1. tetragonal copper tetraiodomercurate: PBE cell volume per atom 35.3 Å³ per atom; vs experiment: volume 32.45 Å³/atom (diffraction)
2. copper chromium disulfide (R3m): HSEsol computed band gap Eg 1.08 eV; vs experiment: CuCrS2 (R3m): band gap 0.83 eV (nanostructure, UV-vis-NIR absorption)
3. SnMg₂SiN₄ (I-4), neutral tin-on-magnesium antisite (site 1 of 2), 32-atom cell: PBEsol computed largest Eg near the Fermi energy 1.465 eV, computed energy gap between occupied and unoccupied states 0.088 eV
4. lead disulfide (I4/mcm), arsenic-for-sulfur substitution, 1 in 16: PBEsol unit-cell parameter a 6.060 Å, lattice constant c 7.506 Å, average distance from the dopant atom to the nearest neighboring atom 2.245 Å, per-atom volume change ΔV/V0 0.474 %
5. SnAl₂SiO₇ (Cm): PBE unit-cell parameter a 6.544 Å, b-axis length 7.756 Å, lattice constant c 5.305 Å, mass density 4.099 g/cm^3, average nearest-neighbor distance 1.744 Å, average distance from Sn to its 4 nearest neighbors 2.026 Å
6. (11-20) HgCdSSe surface (R3m), 4.3 Å film: PBE electron affinity 4.12 eV
7. (010) ordered Ge₀.₅Sn₀.₅O₂ surface (Cmmm), 13.3 Å film: vdW-DF electron affinity 6.45 eV
8. FePd (R-3m), (11-20) surface, 9.5 Å film: PBE average nearest-neighbor distance 2.580 Å, slab thickness d between the centres of the outermost atoms 8.161 Å, shortest interatomic distance 2.448 Å
9. rutile TiO2 (P42/mnm), (001) surface, 5.9 Å film: PBEsol average nearest-neighbor distance 1.792 Å, slab thickness d between the centres of the outermost atoms 4.649 Å, shortest interatomic distance 1.771 Å
10. (010) NiPtGeSi surface (P2₁/m), 7.2 Å film: PBEsol E_vac − EF 4.79 eV
11. SnSi2O6 (C2), Ga substituting for Sn, 1 in 4: MACE-MPA-0 (machine-learned potential) substitution energy E_sub 0.38 eV
12. NbTaCN (R3m): vdW-DF DOS near EF (about ±0.4 eV) 0.305 states/eV per atom
13. (110) Pb₃SSeTe surface (I4mm), 9.3 Å film: PBE ionization potential (IP) 4.39 eV
14. magnesium diselenite (Pbcn), indium-for-selenium substitution, 1 in 8: PBEsol computed largest Eg near the Fermi energy 2.534 eV, computed energy gap between occupied and unoccupied states 0.262 eV
15. (11-20) Zn₄SSe₂Te surface (P3m1), 6.0 Å film: LDA (remark: doubtful: it includes the strain energy of another functional's geometry) specific surface energy 0.49 J/m²
16. ZnHgSSe (Pmm2), iodine-for-selenium substitution, 1 in 8: revPBE (remark: doubtful: it includes the strain energy of another functional's geometry) substitution energy E_sub 0.72 eV